{"compound": "Si₅GeSn₄", "space_group": "I4̄m2", "system": "at 4 GPa", "method": "LDA", "volume per atom [Å³ per atom]": 23.5}
{"compound": "HfTiO₄ (hafnium titanate)", "space_group": "I4̄m2", "method": "r²SCAN+D3(BJ)-ATM", "remark": "without LO-TO splitting", "highest optical phonon frequency at Γ [cm^-1]": 688}
{"compound": "beta-diarsenic tritelluride", "method": "r²SCAN+rVV10", "volume per atom [Å³ per atom]": 28.3, "experiment": "As2Te3 (C2/m): volume = 28.47 Å³/atom (diffraction)"}
{"compound": "YSc₃Al₄Ge₄", "space_group": "Cm", "method": "r²SCAN+rVV10", "DOS near E_F (about ±0.4 eV) [states/eV per atom]": 0.307}
{"compound": "B6N5As", "space_group": "Pmm2", "method": "r2SCAN", "density ρ [g/cm3]": 4.136, "mean distance to the closest neighbouring atom [Å]": 1.613, "cell length a [Å]": 2.695, "unit-cell parameter b [Å]": 8.226, "c-axis lattice parameter [Å]": 3.800, "As-site bond length averaged over the 4 nearest neighbours [Å]": 1.917}
{"compound": "Al₃SbS₄Se₂", "space_group": "Cm", "method": "r2SCAN", "lowest optical-branch frequency at the BZ center (negative for an imaginary mode) [cm^-1]": 45.55}
{"compound": "zircon-type LuPO4", "space_group": "I41/amd", "system": "-1.5% uniaxial strain along [001]", "method": "r2SCAN", "cell length a [Å]": 6.829, "c-axis lattice parameter [Å]": 5.865, "density ρ [g/cm3]": 6.555, "mean distance to the closest neighbouring atom [Å]": 1.659, "minimum first-shell distance around Lu [Å]": 2.268, "longest Lu–X distance (X = first-shell neighbor) [Å]": 2.315, "experiment": "unstrained LuPO4 (I41/amd): density = 6.53 g/cm³; unstrained LuPO4 (zircon, I41/amd): a = 6.792, c = 5.955 Å"}
{"compound": "Ta2GeSi3", "space_group": "P4/nmm", "method": "PET-OMAD-S (machine-learned potential)", "formation enthalpy [eV per atom]": -0.42}